[DFT (PBE)] YSc2InN4 (P2/m), -0.5% uniaxial strain along [001]: longest distance from In to its first shell of neighbours = 2.411 Å, mean transverse strain = 0.111 %
[DFT (PBEsol)] Co₃NiSi₈ (I4/mmm), +2.25% biaxial strain in the (001) plane: strain normal to the (001) plane = -2.459 %
[DFT (LDA)] Cd₄HgTe₅ (Imm2): lowest optical phonon at the zone centre (negative if imaginary) = 21.46 cm⁻¹
[SevenNet-0 (machine-learned potential)] SnSi₃ (P4̄m2), -1% biaxial strain in the (110) plane: volume = 23.0 Å³/atom
[DFT (PBEsol)] Sm-123 (Ba₂SmCu₃O₇), +2.4% biaxial strain in the (001) plane: volume = 13.4 Å³/atom; vs measured: unstrained Ba2SmCu3O7 (Pmmm): volume 13.57 Å³/atom (diffraction)
[DFT (PBEsol)] WMo₃N₄ (P3̄m1), +2% biaxial strain in the (0001) plane: density of states within about 0.2 eV of the Fermi level = 0.380 states/eV per atom, energy relative to the unstrained cell = 17.21 meV/atom, mean in-plane stress, positive in tension = 13.80 GPa
[RPBE] HfZr₂Si₃C₆ (P31m) (remark: doubtful): mean electron effective mass = 0.27 m_e
[TASK] PbZnS₂ (Cm), -1.5% biaxial strain in the (010) plane: calculated smallest direct gap = 2.624 eV
[DFT (r2SCAN)] NbO₂ (I4₁/amd), -1% biaxial strain in the (110) plane: lattice constant a = 4.010 Å, lattice constant c = 8.712 Å, density = 5.924 g/cm³, mean distance to the nearest neighbour = 2.005 Å, shortest distance from Nb to its first shell of neighbours = 2.005 Å, longest distance from Nb to its first shell of neighbours = 2.140 Å; vs measured: unstrained NbO2 (I41/a): density 5.9 g/cm³ (single crystal, 293 K)
[PET-OMat-S (machine-learned potential)] RuPt₂NiGe₄ (Pm): volume = 15.7 Å³/atom
[PET-OMat-S (machine-learned potential)] Ni₅Al₃ (Cmmm), -3% biaxial strain in the (001) plane: energy relative to the unstrained cell = 19.55 meV/atom, mean in-plane stress, positive in tension = -9.462 GPa
[DFT (PBEsol)] GaN, +3% biaxial strain in the (0001) plane: hole mass (harmonic mean over directions) = 0.310 m_e, energy relative to the unstrained cell = 25.55 meV/atom, mean in-plane stress, positive in tension = 11.37 GPa; vs measured: unstrained GaN (P63mc): hole mass 0.6 m_e (300 K)
[AM05] TaNb₂P₃ (P2/m) (remark: doubtful: it includes the strain energy of another functional's geometry): formation energy = -0.62 eV/atom
[PET-OMat-S+D3(BJ) (machine-learned potential)] cubic PbTiO₃, at 10 GPa: volume = 11.7 Å³/atom; vs measured: PbTiO3 (P4mm) at ambient pressure: volume 12.63 Å³/atom (diffraction)
[DFT (PBEsol)] Sn₂CO₂ (I4̄m2), at 6 GPa: change in volume = -5.371 %
[vdW-DF-C09] NaLiNb2O6 (R3): volume = 11.4 Å³/atom
[DFT (PBE)] AgIn (P6̄m2): density of states within about 0.2 eV of the Fermi level = 0.311 states/eV per atom, mean Fermi velocity = 11.39 10⁵ m/s
[r²SCAN+D4] In₂SeS, atomically thin sheet, +1.2% biaxial strain in its plane (remark: doubtful): electron affinity = 4.39 eV
[DFT (PBEsol)] Ba₂ZrTiO₆ (P4/mmm): hole mass (harmonic mean over directions) = 1.219 m_e
[PBE+D3(BJ)] SnReS₄ (P6̄m2): density = 6.110 g/cm³, mean distance to the nearest neighbour = 2.494 Å, lattice constant a = 3.414 Å, lattice constant c = 11.66 Å, mean distance from the Re site to its 6 nearest neighbours = 2.423 Å
[HSE06@PBE] CdPb₃O₄ (P4mm): calculated band gap = 2.39 eV
[TPSS] Mo₃W₅N₈ (C2/m), -2.4% uniaxial strain along [001]: density of states within about 0.4 eV of the Fermi level = 0.404 states/eV per atom, energy relative to the unstrained cell = 12.84 meV/atom, uniaxial stress, positive in tension = -16.55 GPa
[DFT (PBEsol)] K4AgAlSn2 (C2/m): density = 3.194 g/cm³, mean distance to the nearest neighbour = 3.142 Å, lattice constant a = 8.360 Å, lattice constant b = 10.78 Å, lattice constant c = 6.106 Å, β of the conventional cell = 92.46 °
[DFT (PBEsol)] NaLaMn₂O₆ (P4/mmm), -1.6% uniaxial strain along [110] (remark: not the ground state; doubtful): density of states within about 0.2 eV of the Fermi level = 0.168 states/eV per atom, spin polarisation near the Fermi level = 97.95 %